DFT results

According to PBE+D3(BJ), B<sub>4</sub>Al<sub>4</sub>NP<sub>7</sub> (Cm, monoclinic) has a volume of 14.4 Å³ per atom. At the LDA level, a freestanding sheet of tin disulfide (SnS<sub>2</sub>) (in-plane strain: +0.75%, biaxial) shows an electron affinity of 5.44 eV. At the RPBE level, Co<sub>4</sub>HfTaSi<sub>4</sub> (Cmmm, orthorhombic) shows a density of states within about 0.2 eV of the Fermi level of 0.507 states/eV per atom. At the r2SCAN0 level, Na6SiWO8 (P2) (+1% biaxial strain in the (100) plane, other dimensions held) shows a theoretical smallest direct gap of 5.558 eV. According to SevenNet-l3i5 (machine-learned potential), Zr<sub>2</sub>OsCu (P4/mmm, tetragonal) (+0.8% uniaxial deformation along [110]) has a volume of 17.8 Å³ per atom. According to PBE, Ca2Sb (I4/mmm) (on the lattice of Ca2Bi) (remark: doubtful) has an elastic constant C44 of 22.21 GPa, a Poisson's ratio (Hill average) of 0.180, a longitudinal speed of sound in a polycrystal of 4.210 km/s, a transverse speed of sound in a polycrystal of 2.630 km/s and an elastic Debye temperature of 267.2 K. At the SevenNet-0 (machine-learned potential) level, WC (Fm-3m) shows an elastic constant C11 of 381.9 GPa, an elastic constant C12 of 326.3 GPa and an elastic constant C44 of -42.63 GPa. At the r²SCAN level, Pt<sub>4</sub>SSe<sub>4</sub>Te<sub>3</sub> (P3m1, trigonal) (remark: doubtful: the average over energy may be far from the value at the Fermi level itself, and can even change the other way) shows a density of states within about 0.4 eV of the Fermi level of 0.289 states/eV per atom. According to CHGNet 0.3.0 (machine-learned potential), cubic perovskite BaNbO<sub>3</sub> (Pm-3m, cubic) has a shear modulus (Hill average) of 49.30 GPa, a Young's modulus (Hill average) of 132.3 GPa, an elastic constant C11 of 231.2 GPa, an elastic constant C12 of 93.18 GPa, an elastic constant C44 of 39.27 GPa and a Poisson's ratio (Hill average) of 0.342. At the PBE+D3(BJ) level, Sn<sub>3</sub>S<sub>2</sub>Se<sub>4</sub> (C2/m, monoclinic) (C2/m chemical order, 44% hetero-pairs) shows a density of 5.523 g/cm³, a mean distance to the nearest neighbour of 2.646 Å, a lattice constant a of 19.62 Å, a lattice constant b of 3.788 Å, a lattice constant c of 5.954 Å and a β of the conventional cell of 90.45 °. At the AM05+U level, MnIn2O4 (Fd-3m) shows a largest spin moment on one atom of 4.590 μB. According to PET-OMAD-S (machine-learned potential), CdPbAs<sub>2</sub> (Aem2, orthorhombic) has a bulk modulus of 45 GPa. At the PBEsol level, Sr<sub>2</sub>TiRuO<sub>6</sub> (I4/m, tetragonal) (remark: doubtful: it includes the strain energy of another functional's geometry) shows a formation energy of -2.57 eV per atom. At the SevenNet-l3i5 (machine-learned potential) level, ZrMoN2 (P-6m2) (+3% biaxial strain in the (0001) plane) shows an energy relative to the unstrained cell of 26.60 meV/atom and a mean in-plane stress, positive in tension of 11.38 GPa. According to PBEsol, a freestanding sheet of HfSnS<sub>2</sub>Se<sub>2</sub> has a mean distance to the nearest neighbour of 2.598 Å, a height between the outermost atoms of 3.228 Å, a lattice constant a of 3.663 Å, a lattice constant b of 6.512 Å and a mean distance from the Hf site to its 6 nearest neighbours of 2.595 Å. According to PW91, ordered NiGe<sub>0.25</sub>Si<sub>0.75</sub> (Pm, monoclinic) (-1% uniaxial deformation along [010]) has a density of states within about 0.2 eV of the Fermi level of 0.316 states/eV per atom. According to PBEsol, lanthanum tantalate (LaTaO<sub>4</sub>) (P2<sub>1</sub>, monoclinic) has a mean distance from the La site to its 7 nearest neighbours of 2.485 Å. At the GLLB-SC level, Cd2SeSO8 (Amm2) (-1.6% biaxial strain in the (001) plane) shows a mean electron effective mass of 0.48 electron masses. According to non-SCC DFTB (tight binding), alpha-quartz silica (+3% uniaxial deformation along [0001]) has an energy relative to the unstrained cell of 2.305 meV/atom and a uniaxial stress, positive in tension of 1.995 GPa. According to vdW-DF-cx, Mg2AsBr (R3m) (at 8 GPa) has a lowest optical phonon at the zone centre (negative if imaginary) of 65.99 cm⁻¹. At the PET-OMAD-S (machine-learned potential) level, fcc platinum shows a volume of 15.0 Å³ per atom. In the lab, it shows a volume of 15.08 Å³/atom (diffraction). According to PBE+D3(BJ), PbZnSSe (P4/mmm, tetragonal) has a density of states within about 0.2 eV of the Fermi level of 0.208 states/eV per atom and a mean Fermi velocity of 6.997 10⁵ m/s. At the PBEsol level, C15 ScFe<sub>2</sub> shows a density of 6.500 g/cm³, a mean distance to the nearest neighbour of 2.558 Å, a lattice constant a of 6.841 Å and a mean distance from the Fe site to its 6 nearest neighbours of 2.419 Å. In the lab, it shows a = 7.039 Å (diffraction). According to PBE+D3(BJ), W3ReS8 (P-6m2, hexagonal) has a formation energy of -0.82 eV per atom.